Crystal  Symmetry  Case  Method  Remark  Result  expt.
tetragonal GePb₂  I4̄m2  -  GGA-PBE  -  E_f 0.27 eV per atom  -
GeO2  -  (0001) film, about 10 Å thick  GGA-PBE  -  conduction band minimum below the vacuum level 4.93 eV  -
InGa₇Se₅S₃  -  free-standing 2D crystal  GGA-PBE  -  E_f -0.60 eV per atom  -
ilmenite-type LN  -  (0001) surface, t_film = 9.5 Å  HSE06@PBE  -  IP 7.94 eV  -
orthorhombic Ga₅P₂As₃  Imm2  (100) surface, t_film = 5.9 Å  GGA-PBEsol  -  conduction band minimum below the vacuum level 4.95 eV  -
rhombohedral MgZnO₂  R3m  (112̄0) surface, t_film = 9.8 Å  r²SCAN  -  IP 5.80 eV  -
LiBO2 (lithium metaborate)  I-42d  Zn on the B site, x_Zn = 25%  GGA-PBE  -  calculated max. energy gap near EF 5.289 eV; calculated E_LUMO − E_HOMO 0.000 eV  undoped LiBO2 (P21/c): optical gap 7.56 eV (vacuum-UV transmission cutoff)
monoclinic CsRbNa₂H₄O₄  Cm  -  GGA-PBE  -  θD from elastic constants 169.8 K  -
L10 CoPt  P4/mmm  (101) surface, 13.1 Å film  MEAM (force field)  -  E_surf 1.93 J/m²  -
trigonal ScAlN₂  P3m1  -  HSE  -  calculated energy gap 4.57 eV  -
cubic CsTlF₃  Fm3̄m  -  GGA-PBE  doubtful: it includes the strain energy of another functional's geometry  E_f -2.20 eV per atom  -
hexagonal Mn₃Ir₂Al₃  P6̄m2  -  optB88-vdW  -  average DOS within approximately ±0.4 eV of the Fermi level 0.554 states/eV per atom; maximum local spin moment 3.276 Bohr magnetons  -
Ta2O5  Pmmn  (010) surface, 19.7 Å film  SevenNet-0 (machine-learned potential)  -  E_surf 0.61 J/m²  -
hexagonal La2O3  P-3m1  neutral O vacancy (6-fold site), 30-atom cell  HSE06@PBE  -  calculated max. energy gap near EF 4.038 eV; calculated E_LUMO − E_HOMO 1.140 eV  undoped La2O3 (P-3m1): band gap 6.0 eV (indirect, approximate)
Ni4SiGe3  Pm  -  GGA-PBE  -  mean bond length at the Ge site for 6-fold coordination 2.436 Å; mean bond length at the Si site for 6-fold coordination 2.377 Å  -
orthorhombic PdSn₄  Ccce  (001) surface, t_film = 6.4 Å  GGA-PBEsol  -  E_surf 0.76 J/m²  -